1. Ca1 F6 In1 Na1 in P3: SevenNet-0 (machine-learned potential) volume 12.2 Å³/atom
2. Au1 Sn2 in Pnnm: PBEsol electron-phonon coupling constant λ 0.529, electrons' mean free path at 300 K 10.83 nm
3. ZnSe (zinc(II) selenide) in P6_3mc: PBEsol (remark: doubtful) static permittivity 10.2; vs measured: ZnSe (F-43m): static permittivity 9.1 (unclamped)
4. Nb1 Pd2 in Immm: r2SCAN+rVV10 energy of formation -0.45 eV/atom
5. Sr2TiZrO6 in C2/m: HISS elastic Debye temperature 528.9 K
6. Ge1 Hf2 in I4/mcm, +4.5% uniaxial deformation along [100]: HISS+SOC energy relative to the unstrained cell 27.25 meV/atom, uniaxial stress, positive in tension 10.16 GPa
7. In1 N2 Sc1 in P2/m: r2SCAN transverse speed of sound in a polycrystal 4.294 km/s, elastic Debye temperature 618.4 K
8. As1 Au2 Ca4 P1 in P2/m: HISS calculated smallest direct gap 0.730 eV, hole mass (harmonic mean over directions) 0.410 m_e
9. Al3 Co1 Ru2 in P4/mmm: r2SCAN density of states within about 0.2 eV of the Fermi level 0.607 states/eV per atom, shear modulus (Hill average) 122.6 GPa, Young's modulus (Hill average) 308.1 GPa, elastic constant C11 342.6 GPa, elastic constant C12 138.3 GPa, elastic constant C13 145.3 GPa
10. BiCrO3 in R-3c: PBEsol+SOC (remark: not the ground state) largest spin moment on one atom 2.690 μB, largest orbital moment on one atom, in size 0.044 μB; vs measured: BiCrO3 (C2/c): ordered moment 2.55 μB (for Cr, by neutron diffraction)
11. Ag1 Cu1 Se4 Si1 Zn1 in I-4, biaxially strained by -1% in the (100) plane: PET-MAD-S 1.6 (machine-learned potential) lowest optical phonon at the zone centre (negative if imaginary) 44.42 cm⁻¹
12. Al1 Ga4 In2 Sb7 in Imm2: r2SCAN+rVV10 volume 30.3 Å³/atom
13. Si2 V1 Zr2 in P4/mbm: vdW-DF-cx calculated band gap 0.00 eV
14. ScLiSTe in R-3m: PET-OMat-S (machine-learned potential) volume 22.7 Å³/atom
15. Ir1 Ni1 Pd1 Ta1 in I-4m2: HSE06 calculated band gap 0.00 eV
16. MgZn4Se5 in R-3m: r2SCAN density of states within about 0.2 eV of the Fermi level 0.174 states/eV per atom
17. IrPd in P4/mmm: r2SCAN+rVV10 volume 14.3 Å³/atom
18. LuIn2GaN4 in P3m1: LAK mean electron mass 0.15 m_e
19. Ag3 Au1 Te2 in R32: vdW-DF3-opt2 (remark: doubtful) mean electron mass 0.28 m_e
20. Ga1 Ti1 Zn1 Zr1 in I-4m2: MS1 density of states within about 0.2 eV of the Fermi level 0.753 states/eV per atom, mean Fermi velocity 3.338 10⁵ m/s
21. RbAu3Si in R3m, +1% biaxial strain in the (11-20) plane: r2SCAN lowest optical phonon at the zone centre (negative if imaginary) 47.08 cm⁻¹
22. YNbO4 in I41/amd: SOGGA mean electronic relative permittivity 4.078, long-wavelength refractive index (mean over directions) 2.019, birefringence (extraordinary less ordinary index) 0.162
23. NiCu3 in Pmmm: BLYP (remark: doubtful: it includes the strain energy of another functional's geometry) energy of formation 0.07 eV/atom
24. Hg2 Se1 Te1 in P3m1, +0.75% uniaxial deformation along [1-100]: PBEsol (remark: without LO-TO splitting) top optical phonon 166 cm-1